DFT results

| Formula | Space group | System | Theory | Remark | Result | measured |
|---|---|---|---|---|---|---|
| tetragonal Sr3CuFe2O6 | P4/mmm | - | GGA-PBEsol | - | heat of formation -1.93 eV/atom | - |
| rhombohedral Li8ZrO6 | R-3 | - | SevenNet-l3i5+D3(BJ) (machine-learned potential) | - | heat of formation -2.31 eV/atom | formation enthalpy = -3564.8 kJ/mol (298 K) |
| monoclinic ordered ZnS0.75Te0.25 | Cm | - | GGA-PBEsol | - | D_calc 4.744 g/cm^3; average distance from each atom to its closest neighbor 2.361 Å; length of lattice vector a 14.51 Å; cell length b 3.917 Å; c-axis lattice parameter 6.754 Å; conventional-cell β 117.7 degrees | - |
| trigonal ordered Na0.5Li0.5Ni2O3 | P-3m1 | - | GGA-PBE | - | largest atomic spin magnetic moment 1.166 Bohr magnetons | - |
| tetragonal ordered Cs0.5Li0.5AuCl3 | I-4m2 | - | GGA-PBEsol | - | cell volume per atom 27.7 A^3/atom | - |
| zinc-blende InSb | F-43m | - | r2SCAN+D3(BJ) | - | empirical Vickers hardness estimate 3.459 GPa; polycrystalline longitudinal sound velocity 3.655 km s⁻¹; transverse sound velocity v_t of the polycrystalline aggregate 2.011 km s⁻¹; Debye temperature (elastic) 204.6 K | Knoop hardness = 2.2 GPa, longitudinal speed of sound = 3.66 km/s (298 K), transverse speed of sound = 1.91 km/s (293 K), Debye temperature = 202 K |
| monoclinic TaNbO5 | P2/m | -2.4% biaxial strain in the (001) plane | r²SCAN | doubtful | average electron effective mass 0.79 mₑ | - |
| tetragonal ThO2 | P42/mnm | - | r²SCAN | - | ε_s 17.5 | ThO2 (Fm-3m): static permittivity = 18.9 (298 K, at 300 kHz) |
| rhombohedral Al2O3 | R-3 | +1.6% biaxial strain in the (0001) plane | GGA-PBE | - | calculated minimum direct band gap 5.387 eV | unstrained Al2O3 (α (sapphire), R-3c): band gap = 8.8 eV |
| ordered SnS1.5Se0.5 | - | two-dimensional structure, +1% biaxial strain in its plane | GGA-PBEsol | doubtful | CBM depth below vacuum 5.24 eV | - |
| hexagonal HgS | P63mc | - | HSE | - | calculated energy band gap 0.47 eV | HgS (cinnabar (alpha), P3121): band gap = 2.1 eV (direct) |
| trigonal HfSeS | P-3m1 | - | PBE+D3(BJ) | - | bulk modulus K 38 GPa | - |
| monoclinic ordered W0.75Mo0.25Si2 | C2/m | -1.5% uniaxial strain along [100] | PET-MAD-S 1.6 (machine-learned potential) | - | cell volume per atom 13.2 A^3/atom | - |
| TiBiMn2O6 | R3 | - | SevenNet-0 (machine-learned potential) | - | minimum optical phonon frequency ω_min at the Γ point (imaginary modes negative) -174.6 cm-1 | - |
| cubic Mg3As2 | Pn-3m | - | HSE | - | calculated energy band gap 1.30 eV | Mg3As2 (cubic, Ia-3): band gap = 2.6 eV |
| monoclinic GaY3N4 | Pm | - | r²SCAN | - | hole effective mass (harmonic mean over directions) 0.662 mₑ | - |
| tetragonal KNaSe | P4/nmm | - | GGA-PBEsol | without LO-TO splitting | highest-frequency Γ mode without LO–TO splitting 192 cm-1 | - |
| antiperovskite Ag3SI | Pm-3m | - | PET-OMAD-S+D3(BJ) (machine-learned potential) | - | relative energy vs. the R32 polymorph 47.50 meV atom⁻¹ | - |
| vacancy-ordered double perovskite Cs2PbCl6 | Fm-3m | - | GGA-PBE | - | length of lattice vector a 10.82 Å; D_calc 3.600 g/cm^3; average distance from each atom to its closest neighbor 2.852 Å; shortest center-to-vertex distance in the Cl coordination polyhedron 2.573 Å; longest Cl–X distance (X = first-shell neighbor) 2.573 Å | a = 10.44 Å (K2PtCl6 type (J1_1)) |
| orthorhombic Co5Cu3 | Fmm2 | -1.5% biaxial strain in the (010) plane | revPBE | - | magnetic moment 1.00 Bohr magnetons per atom | - |
| rhombohedral ordered ZnSe0.5Te0.5 | R3m | +3% uniaxial strain along [0001], other dimensions held | r²SCAN | - | calculated minimum direct band gap 0.888 eV | unstrained ZnSe0.5Te0.5 (alloy, F-43m): band gap = 2.12 eV |
| CdIn2GeO6 | P-6m2 | - | r²SCAN | - | length of lattice vector a 3.494 Å; c-axis lattice parameter 12.42 Å; D_calc 6.456 g/cm^3; average distance from each atom to its closest neighbor 1.991 Å | - |
| rhombohedral ordered CdSe0.5Te0.5 | R3m | +2.4% biaxial strain in the (0001) plane | RPBE+SOC | doubtful: the gap is so narrow that the bands may be crossed or inverted | calculated energy band gap 0.13 eV | - |
| rhombohedral SrAl2TiO6 | R32 | - | rSCAN | doubtful: it includes the strain energy of another functional's geometry | heat of formation -3.13 eV/atom | - |